| Crystal | Space group | Case | Method | Result | experiment |
|---|---|---|---|---|---|
| Hf4CN3 | Pm-3m | - | PBE | density of states within about 0.2 eV of the Fermi level 0.257 states/eV per atom | - |
| body-centered cubic rubidium | - | - | LDA | density of states within about 0.2 eV of the Fermi level 0.892 states/eV per atom; mean Fermi velocity 7.024 10⁵ m/s | - |
| rock-salt ScN | Fm-3m | +1.5% biaxial strain in the (001) plane | PBEsol | density of states within about 0.2 eV of the Fermi level 0.027 states/eV per atom; energy relative to the unstrained cell 7.085 meV/atom; mean in-plane stress, positive in tension 6.536 GPa | - |
| tantalum | Im-3m | - | WC | density of states within about 0.2 eV of the Fermi level 1.310 states/eV per atom; mean Fermi velocity 6.127 10⁵ m/s; Drude plasma energy (mean over directions) 9.102 eV; resistivity times mean free path, ρλ (mean over directions) 4.122 10⁻¹⁶ Ω m² | plasma energy = 6.2 eV |
| B2 ScRu | Pm-3m | - | PBEsol | density of states within about 0.2 eV of the Fermi level 0.896 states/eV per atom; mean Fermi velocity 5.319 10⁵ m/s; shear modulus (Hill average) 57.10 GPa; Young's modulus (Hill average) 152.7 GPa; elastic constant C11 257.2 GPa; elastic constant C12 105.6 GPa | Young's modulus = 155 GPa (B2) |
| Ta2Si | I4/mcm | - | PBE | density of states within about 0.2 eV of the Fermi level 0.562 states/eV per atom | - |
| AuCu3-type YIn3 | Pm-3m | - | r2SCAN | density of states within about 0.2 eV of the Fermi level 0.449 states/eV per atom | - |
| AlB2-type TiB2 | P6/mmm | +1.2% uniaxial strain along [1-100] | PBEsol | density of states within about 0.2 eV of the Fermi level 0.123 states/eV per atom; Drude plasma energy (mean over directions) 3.520 eV; resistivity times mean free path, ρλ (mean over directions) 23.47 10⁻¹⁶ Ω m²; energy relative to the unstrained cell 2.399 meV/atom; uniaxial stress, positive in tension 7.601 GPa | - |
| PtCuAl3 | P3m1 | - | LDA | density of states within about 0.2 eV of the Fermi level 0.200 states/eV per atom | - |
| B2 CuZn | - | - | PBE+D3(BJ) | density of states within about 0.2 eV of the Fermi level 0.245 states/eV per atom; mean Fermi velocity 13.57 10⁵ m/s | - |
| BaSn | Cmcm | - | LDA | density of states within about 0.2 eV of the Fermi level 0.370 states/eV per atom; mean Fermi velocity 3.993 10⁵ m/s | - |
| fcc gold | - | - | PBEsol | density of states within about 0.2 eV of the Fermi level 0.284 states/eV per atom; mean Fermi velocity 13.37 10⁵ m/s; Drude plasma energy (mean over directions) 8.919 eV; resistivity times mean free path, ρλ (mean over directions) 8.382 10⁻¹⁶ Ω m² | plasma energy = 8.45 eV (Drude fit to optical data) |